Calculated properties

| crystal | space group | system | theory | remark | result | observed |
|---|---|---|---|---|---|---|
| Cu3In2AlO6 | - | (100) thin film, thickness ≈ 14 Å, indices referred to the ordered cell | DFT (PBE) | - | electron affinity (EA) 5.80 eV | - |
| SnGeSi4 (11-20) surface | P3m1 | 8.1-Å-thick slab passivated with hydrogen | DFT (PBE) | - | electron affinity (EA) 3.48 eV | - |
| alpha-tin monosulfide | Pnma | 2D slab, thickness of 2 layers | rev-vdW-DF2 | - | electron affinity (EA) 3.49 eV | SnS (Pnma): electron affinity = 3.65 eV (single crystal, 300 K, XPS and IPES) |
| anti-Th3P4-type La4Sb3 | - | indium-for-antimony substitution, 1 out of 12 | DFT-LDA | doubtful: it includes the strain energy of another functional's geometry | substitutional energy 1.73 eV | - |
| MAX-phase Ta2GaC | - | - | DFT (PBEsol) | - | cell length a 3.093 angstrom; cell length c 13.48 angstrom; theoretical density 13.19 g cm⁻³; average nearest-neighbour interatomic distance 2.322 angstrom; minimum nearest-neighbour distance 2.165 angstrom | a = 3.1, c = 13.57 Å (MAX phase), density = 13.01 g/cm³ (X-ray diffraction) |
| NaBiF6 | Fm-3m | neutral Na vacancy, 32-atom cell, from the pure elements | vdW-DF | doubtful: it includes the strain energy of another functional's geometry | defect formation enthalpy ΔH_f 7.50 eV | - |
| Fe2Co2Ni | C2/m | - | DFT (PBE) | - | cell length a 8.289 angstrom; b lattice parameter 2.493 angstrom; cell length c 6.153 angstrom; theoretical density 8.496 g cm⁻³; average nearest-neighbour interatomic distance 2.469 angstrom; ∠(a, c) of the conventional cell 117.6 deg | - |
| SrGa2H2 | P-3m1 | barium-for-strontium substitution, 1 out of 8 | rSCAN | doubtful: it includes the strain energy of another functional's geometry | substitutional energy -0.11 eV | - |
| CoCu | - | (11-20) thin film, thickness t ≈ 7 Å | DFT (PBEsol) | - | magnetic moment per atom 0.84 μB per atom | - |
| AuSb2GaTe5 | P3m1 | neutral tellurium vacancy (site 4 of 5), 36-atom supercell, referenced to the pure elements | rVV10 | - | defect formation enthalpy ΔH_f 1.25 eV | - |
| LiGaSe2 (lithium gallium selenide) | P-4m2 | - | HSE06@PBE | - | calculated largest E_g near the Fermi energy 2.200 eV; calculated energy gap between occupied and unoccupied states 2.200 eV | LiGaSe2 (Pna21): band gap = 3.66 eV (at 80 K, from the optical absorption edge, on a single crystal) |
| TaNb4N5 (001) surface | I4/m | 6.5 Å thin film | DFT (PBE) | doubtful: it includes the strain energy of another functional's geometry | surface energy per unit area 1.41 J/m² | - |
| ZrNb3C4 | R-3m | - | WC | - | electronic density of states near the Fermi level (within about 0.4 eV) 0.341 states/eV per atom | - |
| ScInN2 (110) surface | P4/mmm | 4.6 Å thin film | r2SCAN+D3(BJ)-ATM | - | IP 3.83 eV | - |
| Ti3AlCrN5 | Cm | - | PET-OMat-S (machine-learned potential) | - | average volume per atom 9.2 A^3/atom | - |
| Cu3TaSe2S2 | Cmm2 | - | DFT (PBEsol) | - | average volume per atom 21.0 A^3/atom | - |
| TiWAl4 (010) surface | Amm2 | 3.9 Å thin film | PET-OMat-S (machine-learned potential) | - | surface energy per unit area 1.70 J/m² | - |
| ZnO (zinc oxide) | - | (10-10) surface, 11.4 Å thin film | DFT-LDA | - | electron affinity (EA) 5.35 eV | electron affinity = 4.6 eV ((10-10) face) |
| Hf2Ti2C3N | R3m | neutral carbon vacancy (site 3 of 3), 32-atom supercell, referenced to the pure elements | PET-OMat-S (machine-learned potential) | - | defect formation enthalpy ΔH_f 1.43 eV | - |
| NbWSi4 (100) surface | C2/m | 4.0 Å thin film | DFT (PBE) | doubtful: it includes the strain energy of another functional's geometry | surface energy per unit area 2.14 J/m² | - |
| MgZn (100) surface | Pmmn | 9.3 Å thin film | WC | - | work function 3.51 eV | - |
| W3MoSi8 | Pmmm | indium-for-silicon substitution (next to 5 Si and 5 W), 1 out of 16 | rev-vdW-DF2 | doubtful: it includes the strain energy of another functional's geometry | substitutional energy 2.44 eV | - |
| Ti2AlC MAX phase (11-20) surface | P63/mmc | 4.6 Å thin film | DFT (PBE) | - | surface energy per unit area 2.42 J/m² | - |
| Ir2PtNiSi4 | Pm | aluminum-for-silicon substitution (site 2 of 4), 1 out of 16 | DFT (r2SCAN) | - | electronic density of states near the Fermi level (within about 0.4 eV) 0.224 states/eV per atom | - |